DFT results

crystal; symmetry; case; experimental value; functional; remark; result
PtTi₅Zn₂; C2/m, monoclinic; -; -; HSE06; doubtful: it relaxed to a cell whose proportions differ from the given one's by over 8%; density of states N(E) averaged over approximately EF ± 0.4 eV 0.704 states/eV per atom
SrAsH; P21/m; (110) surface, 12.6 Å film; -; BEEF-vdW; -; VBM depth below vacuum 3.88 eV
Sr3FeN3; P63/m; neutral N vacancy, 28-atom cell; -; WC; -; "density of states N(E) averaged over approximately EF ± 0.4 eV 0.329 states/eV per atom; spin polarization P close to the Fermi level -7.97 %; total magnetic moment per cell 0.378 μB; maximum spin magnetic moment on a single atom 2.430 μB"
N₆YZr₅; C2/m, monoclinic; (010) surface plane, film 14.6 angstroms in thickness; -; GGA-PBEsol; -; surface energy γ 3.05 J m⁻²
R-Nb₂O₅; -; (010) surface plane, film 7.6 angstroms in thickness; Nb2O5 (phase not stated): electron affinity = 4.25 eV (from conduction band minimum versus vacuum); HSE03; -; conduction band minimum below the vacuum level 3.57 eV
scrutinyite-type O₂Sn; -; -; O2Sn (Pbcn): band gap = 3.74 eV (film, optical transmission); r2SCAN+rVV10; -; "calculated largest energy gap near the Fermi level 2.126 eV; calculated energy of the lowest unoccupied state relative to the highest occupied state 2.126 eV"
CaNiSb2; P4/nmm; (100) surface, 6.5 Å film; -; GGA-PBEsol; -; surface energy γ 0.85 J m⁻²
Sc₃Zr; C2/m, monoclinic; Ti-for-Sc substitution (site 1 of 3), site fraction 1/24; -; GGA-PBEsol; -; substitutional energy 0.19 eV
CaCl₃In; Cmcm, orthorhombic; -; -; HSE06; -; "calculated largest energy gap near the Fermi level 4.263 eV; calculated energy of the lowest unoccupied state relative to the highest occupied state 4.263 eV"
Cl₅Cs₂Tl; I4mm, tetragonal; (100) surface plane, film 7.7 angstroms in thickness; -; LDA; -; VBM depth below vacuum 7.09 eV
Mg₃O₈Si₂Zn; R3̄m, rhombohedral; Cl-for-O substitution (3-fold site), site fraction 1/16; -; HSE06; -; "calculated largest energy gap near the Fermi level 4.592 eV; calculated energy of the lowest unoccupied state relative to the highest occupied state 0.000 eV"
Ga4NAs2Sb; I-4; O substituting for N, 1 in 4; -; optB88-vdW; -; calculated energy of the lowest unoccupied state relative to the highest occupied state 0.000 eV